We ran HSE06 on As3 K1 Zn4 [P4/mmm, No. 123] and found that its calculated bandgap is 0.8 eV. When CuAl3In2Se8 [P-4] is calculated with r2SCAN, the calculated bandgap is 0.9 eV. When Li3 Ti5 [P4/mmm, No. 123] is calculated with PBEsol, the calculated bandgap is 0.0 eV. When S4 Se2 Sn1 Ta2 [P3m1, No. 156] (ε_biax = +2.4% in the (0001) plane, all other strains zero) is calculated with r2SCAN+D3(BJ), the calculated bandgap is 0.0 eV. When Nb1 O4 Sc1 [C2/c, No. 15] is calculated with QSGW, the calculated bandgap is 6.1 eV. Measurements on Nb1 O4 Sc1 (monoclinic wolframite-type, P2/c) find a band gap of 4.8 eV (powder, UV-vis diffuse reflectance). When C18H12N4 [P-1, No. 2] is calculated with rVV10, the calculated bandgap is 1.4 eV. We ran HSEsol on Cr1 Rh6 Ru2 [C2/m, No. 12] ((001) plane strained biaxially by +2.4%) and found that its calculated bandgap is 0.0 eV. We ran HSEsol on Ga2 Pd1 Pt1 Sc2 [P-6m2, No. 187] and found that its calculated bandgap is 0.0 eV. When Al1 Cr4 Fe2 Ga1 [Pmmn, No. 59] ((010) plane strained biaxially by -3%) is calculated with PBEsol, the calculated bandgap is 0.0 eV. When S [P21/c] (at 6 GPa) is calculated with vdW-DF-C09, the calculated bandgap is 1.6 eV. In the lab, S (Fddd) at ambient pressure shows a band gap of 2.65 eV (direct). We ran HSE06 on Er1 K1 S2 [P63/mmc, No. 194] and found that its calculated bandgap is 3.3 eV. When Bi1 Na2 Te4 Y1 [P2/m, No. 10] is calculated with vdW-DF-C09, the calculated bandgap is 1.4 eV.